Calculated properties

According to DFT (r2SCAN), Ir3Sb2Te6 [R-3, no. 148] has a calculated energy band gap of 0.0 eV.
At the DFT (r2SCAN) level, P2Zr [P4/nmm, no. 129] shows an average volume per atom of 17 Å³/atom. Experimentally, P2Zr (Pnma) has a volume of 16.69 Å³/atom (diffraction).
According to r²SCAN+rVV10, WSiO5 [C2/c] has a calculated density of 5.66 g cm⁻³, an energy relative to competing phases of 59 meV per atom and an E_coh per atom of 6.51 eV/atom.
At the DFT (r2SCAN) level, Ac4Al3CrO12 [Im-3m, no. 229] shows a modulus of rigidity (G) of 132 GPa and a Young's modulus E of 324 GPa.